Sn2OF2 (C2/m): theory against experiment

Density
- measured: 5.11 g/cm³ (single crystal, measured density)
- calculated, HSEsol: 5.31 g/cm³
- calculated, rev-vdW-DF2: 5.183 g/cm³
- calculated, r2SCAN+rVV10: 5.37 g/cm³
- calculated, r2SCAN: 5.11 g/cm³
- calculated, HSE06: 4.8 g/cm³
- calculated, HSE06+D3: 5.35 g/cm³

Volume
- measured: 18.87 Å³/atom (diffraction)
- calculated, HSE06+D3: 18.09 Å³/atom
- calculated, HSEsol: 18.24 Å³/atom
- calculated, LDA: 17.17 Å³/atom
- calculated, HSE06: 20.17 Å³/atom
- calculated, r2SCAN+rVV10: 18.04 Å³/atom
- calculated, rev-vdW-DF2: 18.67 Å³/atom
- calculated, rVV10: 18.93 Å³/atom
- calculated, r2SCAN: 18.95 Å³/atom
- calculated, vdW-DF: 21.1 Å³/atom